Calculated properties

formula & symmetry & system & lab value & theory & volume [Å³/atom] \\
\hline
CsKHfF6 & P3m1 & -1.2% biaxial strain in the (0001) plane & - & PBEsol & 18 \\
In4Ga4P3As5 & P3m1 & - & - & PBE & 26 \\
rocksalt RbI & Fm-3m & - & volume = 49.47 Å³/atom (diffraction) & revPBE & 57 \\
NiAg3 & Pm-3m & - & - & PBE & 16 \\
TaNb5As2P4 & Imm2 & -0.5% [001] uniaxial strain & - & PBEsol & 16 \\
antifluorite K2Se & - & +3% biaxial strain parallel to (001) & unstrained K2Se (Fm-3m): volume = 37.69 Å³/atom (diffraction) & LDA & 36 \\
zincblende TaC & - & - & TaC (Fm-3m): volume = 11.04 Å³/atom (diffraction) & LDA & 14 \\
ordered ZrSe0.5Te1.5 & P3m1 & - & - & rev-vdW-DF2 & 29 \\